Computed values

1. CrMoO<sub>6</sub> (P2<sub>1</sub>/m): r2SCAN electron effective mass 1.77 m_e
2. rock-salt AlSb: r2SCAN volume 23.6 Å³/atom [measured: AlSb (F-43m): volume 28.86 Å³/atom (diffraction)]
3. SnGe<sub>3</sub>O<sub>4</sub> (Pm): PBE (remark: doubtful: it includes the strain energy of another functional's geometry) formation energy -1.11 eV/atom
4. Sn2MgO3 (Cmm2): PBE+D3(BJ) volume 17.1 Å³/atom
5. Ti<sub>2</sub>CrS<sub>2</sub>Se<sub>4</sub> (P3m1): LDA density of states within about 0.2 eV of the Fermi level 0.455 states/eV per atom, spin polarisation near the Fermi level 46.16 %, largest spin moment on one atom 2.174 μB
6. LiCuO (C2/c), at 2.5 GPa: PBEsol calculated band gap 0.19 eV
7. TiTaO4 (P-4m2): PBE magnetic moment 0.15 μB/atom
8. DyY (R-3m): LDA formation energy 0.00 eV/atom
9. MnZn<sub>3</sub> (P4/mmm), +1.6% biaxial strain in the (001) plane, other dimensions held: SevenNet-0 (machine-learned potential) (remark: doubtful) energy relative to the unstrained cell 3.223 meV/atom, mean in-plane stress, positive in tension 2.180 GPa
10. PbSi<sub>5</sub>N<sub>8</sub> (R-3m): r2SCAN calculated smallest direct gap 1.555 eV
11. α-Sn (Fd-3m), -1.6% uniaxial strain along [001]: PET-OMAD-S (machine-learned potential) volume 34.6 Å³/atom [measured: unstrained Sn (Fd-3m): volume 34.19 Å³/atom (diffraction)]
12. Mg<sub>3</sub>HgO<sub>4</sub> (Cmmm), -0.75% biaxial strain in the (100) plane: PET-OMAD-S (machine-learned potential) volume 10.7 Å³/atom
13. InBNSb (R3m), +0.75% uniaxial strain along [11-20]: PBEsol density of states within about 0.2 eV of the Fermi level 0.126 states/eV per atom, energy relative to the unstrained cell 0.432 meV/atom, uniaxial stress, positive in tension 1.080 GPa
14. TaSbSe5 (Pm): TPSS (remark: doubtful: it includes the strain energy of another functional's geometry) formation energy -0.28 eV/atom
15. ZnMn3O7 (R-3): r2SCAN magnetic moment 0.82 μB/atom
16. Al<sub>7</sub>N<sub>2</sub>P<sub>3</sub>As<sub>2</sub> (Cm), at 6 GPa: PBEsol longest distance from Al to its first shell of neighbours 2.369 Å, change in volume -5.414 %